At the PET-OMat-S (machine-learned potential) level, O2 Si1 (I4_1/amd, #141) shows a volume of 9 Å^3/atom. In experiments on O2 Si1 (P3221), the volume is 12.54 Å³/atom (diffraction).
At the PBEsol level, neutral Ga on the Mn site (GaMn) in Ga4 Mn1 (Im-3m, #229) (30 atoms/cell) shows an average DOS within approximately ±0.4 eV of the Fermi level of 0.424 states/eV per atom, a spin polarization ratio near the Fermi energy of 8.12 %, a net spin magnetic moment per cell of 1.951 μB and a maximum atom-resolved spin moment of 1.012 μB.
According to PBE, the (11-20) surface of InGa2AsSb2 (P3m1) (6.6 Å film) has a specific surface energy of 0.4 J/m².
At the PET-OMat-S (machine-learned potential) level, C5 Ge4 Pb1 (R3m, #160) shows a formation enthalpy of 0.7 eV per atom.
At the RPBE level, Si4 Ti1 Zr1(010) (Amm2, #38) (film 3.6 angstroms in thickness) shows an average DOS within approximately ±0.2 eV of the Fermi level of 0.921 states/eV per atom.
At the r2SCAN level, Ge1 O4 Si1 (Cmmm, #65) shows a unit cell dimension a of 6.045 angstrom, a lattice parameter b of 6.111 angstrom, a cell length c of 2.770 angstrom, a crystallographic density Dx of 5.346 g cm⁻³, a mean nearest-neighbour distance of 1.803 angstrom and a shortest interatomic distance of 1.792 angstrom.
At the SCAN level, a neutral Li interstitial (Li_i) in Al2 As1 Sb1 (R3m, #160) (28-atom supercell, elemental reference states) (remark: doubtful: it includes the strain energy of another functional's geometry) shows a defect formation energy of 0.3 eV.
At the LAK level, GdY2Fe9 (R3m) shows an average DOS within approximately ±0.4 eV of the Fermi level of 0.727 states/eV per atom, a spin polarization ratio near the Fermi energy of -58.03 % and a maximum atom-resolved spin moment of 6.327 μB.